Simulation summary

Compound & Space group & System & Method & Volume per atom [Å3/atom] & measured \\
\hline
Mg3LiCu2 & P4/mmm & - & DFT (r2SCAN) & 16.7 & - \\
RbCdInI4Br2 & C2 & -1.5% (001) biaxial strain & hybrid DFT (HSE06) & 42.8 & - \\
C8H6BrN3O2 & P-1 & -2.4% biaxial strain in the (001) plane & rVV10 & 10.3 & unstrained C8H6BrN3O2 (P-1): volume = 11.27 Å³/atom (298 K, diffraction) \\
Zr2Ni3 & Cmce & - & DFT (LDA) & 14.4 & - \\
GeSi13 & Cm & - & Tersoff (force field) & 20.2 & - \\
NaPb4Ta3O12 & Im-3m & - & DFT-PBEsol & 13.4 & - \\
Pb4Cd2Se3Te3 & Cm & - & DFT (r2SCAN) & 29.8 & - \\
VNb6Au & Amm2 & - & DFT-PBEsol & 16.9 & - \\
KTlZn2As2 & P-3m1 & - & vdW-DF-cx & 25.6 & - \\
Ga7P2Bi2Sb3 & R3m & pressurized to 8 GPa & optPBE-vdW & 25.1 & - \\
ZnCd2Sn3O6 & P4mm & pressurized to 6 GPa & rev-vdW-DF2 & 14.8 & - \\
ZrNb3AlN5 & Imm2 & - & DFT-PBEsol & 10.4 & - \\
CsZnP & P-6m2 & - & DFT (r2SCAN) & 28.2 & - \\
AgTe2O5 & C2/c & -0.8% (001) biaxial strain & r2SCAN+D3(BJ) & 14.8 & - \\
Ti3Ni & Pm-3n & - & DFT (r2SCAN) & 14.9 & - \\
Y2Co2In & Immm & - & DFT (r2SCAN) & 20.6 & - \\